crystal  space group  system  functional  remark  result  experiment
Ti4InSnC2  P-6m2, #187  -  DFT-HSE06  doubtful: it includes the strain energy of another functional's geometry  energy of formation -0.83 eV per atom  -
YCo4Al  P-6m2  -  DFT-r2SCAN  -  density of states within about 0.4 eV of the Fermi level 0.765 states/eV per atom; spin polarisation near the Fermi level -49.24 %; largest spin moment on one atom 1.807 μB  YCo4Al (alloy, P6/mmm): ordered moment = 1.5 μB (for Co, 2 K, powder neutron diffraction)
orthorhombic LaYO3  Pnma, #62  -  HSE06+BSE  doubtful  binding energy of the lowest direct exciton 0.611 eV; energy of the lowest bright exciton 5.820 eV; refractive index at 589 nm with excitons 2.083  -
Y4Rh3Au  P4/mmm  Hf substituting for Y (13-fold site), 1 in 16  BEEF-vdW  -  density of states within about 0.4 eV of the Fermi level 0.580 states/eV per atom  -
Pt2S3  R-3m, #166  platinum-site rhodium (3-fold site), 1/12 substitution  PBEsol+DMFT  -  largest lasting moment of a d shell in the paramagnet 0.083 μB; largest instantaneous moment of a d shell 1.254 μB  -
Ti6Si2C  P-62m, #189  -  MACE-MPA-0 (machine-learned potential)  -  elastic Debye temperature 544.7 K  -
(1 0 0)-oriented Pt2Ni surface  I4/mmm, #139  t_film = 4.1 Å  DFT-r2SCAN  -  work function 4.83 eV  -
W4Mo4SeSTe14  P1  -  r2SCAN+rVV10  -  volume 25.1 Å³ per atom  -
(1 1 0)-oriented BaPtPdAl2 surface  Cmme, #67  t_film = 8.9 Å  v2-sregTM  -  density of states within about 0.2 eV of the Fermi level 0.520 states/eV per atom  -
MgLaCu2Al  I-4m2  (100) surface, 8.3 Å film  r2SCAN+SOC  doubtful  density of states within about 0.2 eV of the Fermi level 0.804 states/eV per atom  -
Ga3AlB4N8  P3m1, #156  -  MACE-MPA-0 (machine-learned potential)  -  bulk modulus 251 GPa  -
Nb4O5  P42/nmc, #137  niobium-site lutetium, 1/16 substitution  mBEEF  -  density of states within about 0.4 eV of the Fermi level 0.280 states/eV per atom  -
Ta4WTe10  Cm  Bi substituting for Te (site 5 of 10), 1 in 30  rVV10  -  density of states within about 0.4 eV of the Fermi level 0.641 states/eV per atom  -
Ti5Ge2Si  Fmmm  neutral Ge vacancy, 32-atom cell, from the pure elements  DFT-HSE06  doubtful: it includes the strain energy of another functional's geometry  defect formation energy 3.07 eV  -
MnS2O6F2  P-3, #147  two-dimensional (2D) nanosheet, layer count 2  r2SCAN+D3(BJ)  -  mean distance to the nearest neighbour 1.531 Å; height between the outermost atoms 13.08 Å; mean spacing of the layers 6.761 Å  -
(1 0 0)-oriented AgIn2SbTe2 surface  Cmc21, #36  t_film = 13.7 Å  HISS  -  ionization potential 4.96 eV  -
NiPtSi2  Pmn21, #31  -  OFR2  -  volume 13.5 Å³ per atom  -
FeB-type TiSi  Pnma, #62  -  DFT-r2SCAN  -  lattice constant a 6.509 Å; lattice constant b 3.630 Å; lattice constant c 4.991 Å  a = 6.55, b = 3.64, c = 4.99 Å (published cell of synthetic TiSi, on the paper's own axes)
Hf2NbGe  P4/mmm  -  DFT-PBEsol  -  density of states within about 0.2 eV of the Fermi level 0.736 states/eV per atom; mean Fermi velocity 3.542 10⁵ m/s; shear modulus (Hill average) 54.75 GPa; Young's modulus (Hill average) 145.5 GPa; elastic constant C11 189.4 GPa; elastic constant C12 142.7 GPa  -
Al2MoW4  R-3m  -  DFT-HSE06  -  density of states within about 0.4 eV of the Fermi level 0.483 states/eV per atom; energy of mixing from Al2W5 and Al2Mo5 in the R-3m structure -31.14 meV/atom  -
Ti2WSeTe5  Cm  -  r2SCAN+rVV10  -  density of states within about 0.4 eV of the Fermi level 0.685 states/eV per atom  -
V6SiC3  P21/m, #11  neutral vanadium-on-silicon antisite defect, periodic cell with 40 atoms  DFT-r2SCAN  -  density of states within about 0.4 eV of the Fermi level 0.598 states/eV per atom  -
Cs2Tl3Br5  C2/m, #12  thallium-site indium (6-fold site), 1/9 substitution  AM05  -  calculated widest gap near the Fermi level 2.802 eV; calculated gap between filled and empty levels 2.802 eV  -
(10-10)-oriented Hf2CuZn6 surface  P-3m1, #164  t_film = 9.2 Å  BEEF-vdW  -  work function 4.09 eV  -